{"formula": "BaSrHfSnO6", "sg": "P4_2/mmc", "xc": "PBEsol", "bulk modulus [GPa]": 165}
{"formula": "RbAgO", "sg": "I4/mmm", "xc": "TPSS", "electron effective mass [m_e]": 0.55}
{"formula": "TiCu", "sg": "P63/mmc", "xc": "rVV10", "theoretical band gap [eV]": 0.00}
{"formula": "SnTi3S8", "sg": "P-4", "xc": "SevenNet-0 (machine-learned potential)", "elastic constant C44 [GPa]": 5.37, "VRH Poisson's ratio": 0.113, "polycrystalline P-wave velocity [km/s]": 2.173, "aggregate shear-wave velocity VS [km/s]": 1.436, "Debye temperature from elastic wave velocities [K]": 153.6}
{"formula": "MoTiCN", "sg": "Pm", "xc": "MACE-MPA-0 (machine-learned potential)", "Debye temperature from elastic wave velocities [K]": 636.0}
{"formula": "Ga4Br7", "sg": "R-3m", "case": "biaxially strained by -0.75% in the (0001) plane", "xc": "r2SCAN", "a [Å]": 7.307, "c-axis lattice parameter [Å]": 45.04, "ρ_calc [g/cm3]": 4.009, "average nearest-neighbor distance [Å]": 2.563, "shortest Br–neighbor distance in the first coordination shell [Å]": 2.326, "maximum first-shell bond length around bromine [Å]": 2.544}
{"formula": "Ga2TeSe", "sg": "P-6m2", "case": "uniaxial [1-100] strain of -3%", "xc": "revPBE+D3(BJ)", "theoretical band gap [eV]": 0.39, "experiment": "GaTe0.5Se0.5 (alloy, monoclinic, C2/m): band gap 1.8 eV (nanostructure, photoluminescence)"}
{"formula": "Ge2SbGaTe5", "sg": "P3m1", "case": "biaxially strained by -0.8% in the (0001) plane", "xc": "rev-vdW-DF2", "average volume per atom [Å³/atom]": 28.2}
{"formula": "cubic perovskite CsCdF3", "sg": "Pm-3m", "case": "on the lattice of CsHgF3", "xc": "HSE06", "theoretical band gap [eV]": 5.25}
{"formula": "hawleyite (cadmium sulfide)", "xc": "PET-OMat-S (machine-learned potential)", "average volume per atom [Å³/atom]": 26.1, "experiment": "volume 24.81 Å³/atom (diffraction)"}
{"formula": "BaSrMn2O6", "sg": "P-6m2", "case": "uniaxial [1-100] strain of -2.4%", "xc": "PBE", "remark": "not the ground state", "average volume per atom [Å³/atom]": 13.3}
{"formula": "CaMnPBr", "sg": "P4/mmm", "xc": "PBEsol", "remark": "not the ground state", "theoretical band gap [eV]": 0.00}
{"formula": "HfV3C4", "sg": "C2/m", "xc": "LDA", "density of electronic states g(E) within roughly 0.2 eV on either side of the Fermi level [states/eV per atom]": 0.499}
{"formula": "B2NP", "sg": "P-4m2", "xc": "PBE", "heat of formation [eV per atom]": -0.29}
{"formula": "MgCd2ZnS4", "sg": "P3m1", "case": "+1.5% biaxial strain in the (0001) plane, other dimensions held", "xc": "PBEsol", "remark": "without LO-TO splitting", "highest-frequency Γ mode without LO–TO splitting [cm^-1]": 360}
{"formula": "gray antimony (Sb)", "xc": "PET-MAD-S 1.6 (machine-learned potential)", "min. optical phonon freq. at Γ (imag. as negative) [cm^-1]": 118.9}
{"formula": "Pb5S2Se2Te", "sg": "I-4m2", "xc": "SevenNet-l3i5 (machine-learned potential)", "remark": "without LO-TO splitting", "highest-frequency Γ mode without LO–TO splitting [cm^-1]": 179}
{"formula": "1T-tin disulfide", "case": "biaxially strained by -0.5% in the (0001) plane", "xc": "LDA", "strain energy [meV atom⁻¹]": 0.547, "mean in-plane stress (negative in compression) [GPa]": -0.775}
{"formula": "ScIn2GaN4", "sg": "Cm", "case": "-1% biaxial strain in the (001) plane", "xc": "PBEsol", "theoretical direct band gap [eV]": 0.991}
{"formula": "Zr2TiN3", "sg": "P2_1/m", "xc": "LDA", "theoretical band gap [eV]": 0.00}
{"formula": "bcc potassium", "xc": "PBE", "average volume per atom [Å³/atom]": 64.3, "experiment": "volume 72.23 Å³/atom (78 K, diffraction)"}
{"formula": "NaLuS2 (sodium lutetium sulfide)", "sg": "R-3m", "case": "[1-100], [11-20] shear strain component = +2.4%", "xc": "PET-OMat-S (machine-learned potential)", "min. optical phonon freq. at Γ (imag. as negative) [cm^-1]": 110.1}
{"formula": "Hg2SSe", "sg": "Cm", "xc": "SCAN", "remark": "doubtful: it includes the strain energy of another functional's geometry", "heat of formation [eV per atom]": -0.17}
{"formula": "PbGeO2", "sg": "P4/nmm", "xc": "MACE-MPA-0 (machine-learned potential)", "remark": "doubtful: it includes the strain energy of another functional's geometry", "heat of formation [eV per atom]": -1.14}